DFT results

compound & symmetry & system & functional & remark & result & experiment \\
\hline
ZnMnMg2O4 & P4mm, No. 99 & - & DFT-HSE06 & not the ground state & largest spin moment on one atom 4.197 μB & - \\
SbFeNi2O6 & R3, No. 146 & +2% biaxial strain in the (0001) plane & WC & - & largest spin moment on one atom 1.501 μB & - \\
ZnNi4VO8 & F-43m, No. 216 & - & PBE+U & - & largest spin moment on one atom 1.700 μB & - \\
corundum-type chromium(III) oxide & - & - & rev-vdW-DF2 & - & largest spin moment on one atom 2.631 μB & ordered moment = 2.8 μB (for Cr, 4.2 K) \\
MnMgOSe & Pm, No. 6 & +1% biaxial strain in the (010) plane & DFT-PBE & - & largest spin moment on one atom 3.900 μB; energy relative to the unstrained cell 1.301 meV/atom; mean in-plane stress, positive in tension 1.302 GPa & - \\
Mn6Nb7B6C2 & P6/m, No. 175 & - & DFT-PBE & - & largest spin moment on one atom 0.000 μB & - \\
Sn2SbVO6 & Pmm2, No. 25 & on the lattice of Sn2SbNbO6 & DFT-HSE06 & - & largest spin moment on one atom 0.687 μB & - \\
Co4FeCrGe2 & R-3m, No. 166 & - & DFT-PBE & - & largest spin moment on one atom 2.838 μB & - \\
CuVAsO6 & Cc & - & r2SCAN+rVV10 & - & largest spin moment on one atom 0.711 μB & - \\
MnPSe3 & R-3 & at 4 GPa & DFT (LDA) & - & largest spin moment on one atom 3.902 μB & MnPSe3 (R-3): ordered moment = 4.67 μB (for Mn, give or take 0.15, at 15 K, by neutron total scattering, on a powder) \\
Li2MnFeO4 & P2 & -1.5% biaxial strain in the (001) plane & DFT-PBEsol & - & largest spin moment on one atom 3.650 μB & - \\
Cu2SeSO8 & Amm2, No. 38 & - & DFT-PBEsol & - & largest spin moment on one atom 0.648 μB & - \\
chromium niobate & I41md, No. 109 & - & DFT-r2SCAN & - & largest spin moment on one atom 2.870 μB & - \\
LiVSe2 & R-3m & - & DFT-HSE06 & - & largest spin moment on one atom 1.838 μB & - \\
NiWO4 & P2/c & +3% uniaxial strain along [100], other dimensions held & B3LYP & not the ground state & largest spin moment on one atom 1.698 μB & unstrained NiWO4 (P2/c): ordered moment = 2.25 μB (single crystal, for Ni, single-crystal neutron diffraction) \\
Gd2NClI2 & P-4m2, No. 115 & - & DFT-PBEsol & - & largest spin moment on one atom 6.806 μB & - \\
Co6Fe6LaB6 & R-3m, No. 166 & - & DFT-PBE & - & largest spin moment on one atom 1.150 μB & - \\
EuAg3Au2 & Cmmm & - & LDA (VWN) & - & largest spin moment on one atom 6.766 μB & - \\
MnSr3Si2O8 & C2/c, No. 15 & - & DFT-r2SCAN & - & largest spin moment on one atom 4.550 μB & - \\
Cr2Ba3O6 & I4/mmm, No. 139 & - & DFT-r2SCAN & - & largest spin moment on one atom 2.830 μB & - \\
VLi4H4 & I4/m, No. 87 & - & DFT-PBEsol & not the ground state & largest spin moment on one atom 2.224 μB & - \\
gadolinia & P-3m1, No. 164 & on the lattice of Y2O3 & PBE0 & - & largest spin moment on one atom 6.840 μB & - \\
V2YNa3O8 & P-3m1, No. 164 & - & DFT-r2SCAN & - & largest spin moment on one atom 0.000 μB & - \\
CoCu2SiS4 & I-42m, No. 121 & +1.6% biaxial strain in the (001) plane & LAK & - & largest spin moment on one atom 2.441 μB & - \\